First-principles data

cubic BaZrO3 (Pm-3m), at 8 GPa, started as R3m by DFT-PBEsol => theoretical band gap 3.20 eV; vs expt.: BaZrO3 (perovskite, Pm-3m) at ambient pressure: band gap = 5.0 eV (powder, optical spectroscopy)
HfSi5N8 (F-43m) by GFN1-xTB (tight binding) => theoretical band gap 2.35 eV
zircon-type ZrSiO4, -0.75% biaxial strain in the (001) plane by HSE06@PBE => theoretical band gap 6.95 eV; vs expt.: unstrained ZrSiO4 (body-centred tetragonal, I41/amd): band gap = 6.5 eV (approximate experimental value)
NbMo2GeSi5 (Cm) by DFT (LDA) => theoretical band gap 0.00 eV
BaPbZr2O6 (Pmm2) by HSE06@PBE => theoretical band gap 4.95 eV
PbSi2C3 (P63mc), -3% biaxial strain in the (11-20) plane by DFT-PBEsol => theoretical band gap 0.00 eV
Th2SbN2 (I4/mmm), -3% biaxial strain in the (001) plane by DFT (LDA) => theoretical band gap 0.00 eV
ordered Sn0.5Si0.5C (R3m) by DFT-r2SCAN => theoretical band gap 1.23 eV